Calculated properties

HfTa8 (I4/mmm) (wavelength: 885, thickness: 10) was studied in r2SCAN meta-GGA, where its chroma C* equals 14, its solar absorption efficiency of a flat surface equals 32 %, its T_vis (10 nm film) equals 46 % and its photon-energy span of the hyperbolic band equals 0.00 eV. Within r2SCAN meta-GGA, Li2LaP2 (I4/mmm) is found to have a mass per unit volume of 3.96 g/cm3, an energy relative to competing phases of 108 meV atom⁻¹, a cohesive energy per atom of 3.85 eV per atom and a N(EF) of 0.43 per eV per atom. lanthanum(III) tungstate (C2/c) was studied in r2SCAN meta-GGA, where its total (electronic + ionic) dielectric constant equals 11.0. yttrium oxide bromide (P4/nmm) was studied in r2SCAN+rVV10, averaged at 300 K, where its avg. mh* equals 1.67 m_e. Within r2SCAN+rVV10, Pd3Cd2Se2 (R-3m) is found to have a formation energy per atom of -0.44 eV per atom. Within r2SCAN meta-GGA, LiRh6BP3 (P-6m2) is found to have a net spin moment of 0.00 μ_B/atom. Within HSE06+D3, disodium carbonate (C2/m) is found to have a calculated bandgap energy of 6.16 eV. RbHg2PBr2 (P-4m2) was studied in r2SCAN+rVV10, where its electron effective mass m* equals 0.21 m_e. Experiment gives LuP3O9 (Cc) a volume of 14.19 Å³/atom (293 K, diffraction). Within r2SCAN meta-GGA, lutetium metaphosphate (C222_1) is found to have a volume per atom of 12.3 Å³ per atom. CsVNF3 (R3m) was studied in r2SCAN meta-GGA, where its calculated bandgap energy equals 3.86 eV. YNiSi2 (Cmcm) was studied in DFT (PBEsol), where its volume per atom equals 16.0 Å³ per atom. cubic CdO2 (Pa-3) was studied in r2SCAN+rVV10, where its max(⟨me*⟩, ⟨mh*⟩) equals 2.41 m_e and its ⟨m*⟩(heavier carrier)/⟨m*⟩(lighter carrier) equals 1.99. Rb2ZrS3 (Cmcm) (gap: HSE06, wavelength: 589, thickness: 500) was studied in r2SCAN+rVV10 with independent particles and HSE06's gap, at 589 nm, where its real part of the refractive index at 589 nm (provided the direct gap exceeds the photon energy) equals 2.23 and its refractive-index anisotropy Δn at 589 nm (when below the direct energy gap) equals 0.254. Within DFT (PBEsol), Y3CdO (Pm-3m) is found to have a net spin moment of 0.00 μ_B/atom. Within r2SCAN+U, Cr3O5 (C2/c) is found to have a formation energy per atom of -2.25 eV per atom. Within HSE06 hybrid DFT, NaMn2SbSe (I4mm) is found to have a calculated minimum direct band gap of 1.33 eV. Within phonons alone in r2SCAN, at 300 K, ThBeSi (P-6m2) is found to have a r2SCAN electron mean free path at room temperature of 28.6 nm. Li2PdP (P63/mmc) was studied in r2SCAN meta-GGA, where its formation energy per atom equals -0.72 eV per atom. LiScIrSn (F-43m) was studied in r2SCAN meta-GGA, where its net spin moment equals 0.00 μ_B/atom. K3Si3B2O10Cl (P1) (gap: HSE06, wavelength: 589, thickness: 500) was studied in r2SCAN with independent particles and HSE06's gap, where its polarization-dependent absorption edge shift equals 0.19 eV, its absorption coefficient at 589 nm equals 0.00 per μm, its ε∞ (IPA) equals 2.48 and its Abbe no. equals 74.2. Within r2SCAN meta-GGA, ThBe2H2 (Pmna) is found to have a volume per atom of 11.3 Å³ per atom. Within r2SCAN meta-GGA, zinc metagermanate ilmenite is found to have a largest principal effective mass of holes of 4.61 m_e, a VB1–VB2 splitting at the VBM of 0.33 eV, a closest approach in energy of the next band to the lowest conduction band in the vicinity of the CBM of 3.65 eV and a minimum splitting between the top two valence bands near the VBM of 0.00 eV. Cs2KTlF6 (Fm-3m) was studied in r2SCAN meta-GGA (remark: without LO-TO splitting), where its highest optical phonon frequency at Γ equals 476 cm^-1. In the lab, NdTiNbO6 (Pnma) shows a static permittivity of 52 (ceramic, at 4.93 GHz). NdTiNbO6 (P2_1/c) was studied in r2SCAN meta-GGA, where its total (electronic + ionic) dielectric constant equals 56.3. Within DFT (PBEsol), CaMgZr2N4 (R-3m) is found to have a volume per atom of 12.1 Å³ per atom. Within HSE06 hybrid DFT, LiSbSe2 (Fd-3m) is found to have a calculated minimum direct band gap of 1.77 eV. Within r2SCAN meta-GGA, RaSbO3 (Fm-3m) is found to have a volume per atom of 15.8 Å³ per atom. ThAuSn (Imm2) was studied in r2SCAN meta-GGA, where its N(EF) equals 0.345 per eV per atom. MgAl2As2Se4 (P-3m1) was studied in optB86b-vdW, where its net spin moment equals 0.00 μ_B/atom. ScPdIn (P-62m) was studied in r2SCAN with the coupling to phonons, where its Sommerfeld constant γ from r2SCAN equals 6.32 mJ/(mol K²). LiNbB4 (P6/mmm) was studied in DFT (PBEsol), where its e-ph-limited resistivity at room temperature, minimised over current direction equals 7.49 μΩ-cm, its ρ_max/ρ_min over crystal directions equals 2.79, its resistivity due to phonon scattering at 77 K, calculated with Ziman's formula equals 0.37 μΩ-cm, its temperature coefficient of the phonon-limited resistivity at room temperature equals 0.56 % per K, its Drude relaxation time at room temperature equals 41.8 fs and its Drude plasma frequency ωp from PBEsol equals 3.50 eV. Within r2SCAN meta-GGA, SrPdPb (Pnma) is found to have a net spin moment of 0.00 μ_B/atom.